DFT results

Crystal  Symmetry  Functional  Energy of formation [eV/atom]  measured
B2 MgSc  Pm-3m  MACE-MPA-0 (machine-learned potential)  -0.04  -
NbZrN2  #187  PET-MAD-S 1.6 (machine-learned potential)  -1.66  -
CdZnSSe  R3m  PBE  -0.65  -
Ti2In  I4/mmm  LDA  -0.19  -
CuGeP2  #122  PET-OMAD-S (machine-learned potential)  -0.05  -
hexagonal Ni3N  -  PBE  0.03  -
CrB-type CaSi  -  RPBE  -0.55  formation enthalpy = -99.2 kJ/mol (give or take 0.023, at 298 K, from vapour pressures by Knudsen effusion)
Rb6TeSe2  #71  PET-OMAD-S (machine-learned potential)  -1.03  -
LaGa6  #221  MS2  0.25  -
Ba4Se3O  #221  PBE  -2.01  -
WC-type MoN  -  PBE  -0.55  MoN (phase not stated): formation enthalpy = -17 kcal/mol
Ta3VC2  P3m1  PET-MAD-S 1.6 (machine-learned potential)  -0.66  -
ordered Ti0.5Hf0.5C  #123  LDA  -0.96  -
NaMgGe  P4/nmm  PBEsol  -0.12  -
LaLiSi  #194  PBEsol  -0.52  -
YScInN3  #156  PET-OMAD-S (machine-learned potential)  -1.24  -